First-principles data

1. BeCuAgSnTe4 [#82]: MACE-MPA-0 (machine-learned potential) volume 29 Å³/atom
2. Ta3NbAs4S4 [#6]: DFT-r2SCAN computed band gap 0.0 eV
3. scandium manganese silicide (ScMn2Si2) [#139]: TM volume 14 Å³/atom
4. magnesium zinc oxide (Mg2ZnO3) [#139], [110] axis strained by +2.4%, remaining dimensions unchanged: DFT-PBEsol computed band gap 2.2 eV
5. rubidium sodium iridium chloride (Rb2NaIrCl6) [#87]: DFT-r2SCAN computed smallest direct gap 1.994 eV
6. manganese cobalt silicide (MnCoSi4) [#123]: DFT-r2SCAN density of states within about 0.2 eV of the Fermi level 0.500 states/eV per atom, spin polarisation near the Fermi level -68.54 %, largest spin moment on one atom 0.693 μB
7. R-niobium pentoxide [#12], [001] axis strained by -3%, remaining dimensions unchanged: HISS computed smallest direct gap 5.098 eV, energy relative to the unstrained cell 12.65 meV/atom, uniaxial stress, positive in tension -10.90 GPa; vs lab value: unstrained Nb2O5 (orthorhombic T-phase, Pbam): band gap 3.42 eV (powder, UV-vis spectroscopy)
8. nickel tin nitride (Ni3SnN) [#221], biaxial ε_∥ = -3%, (111) plane: HISS lowest optical phonon at the zone centre (negative if imaginary) 88.94 cm⁻¹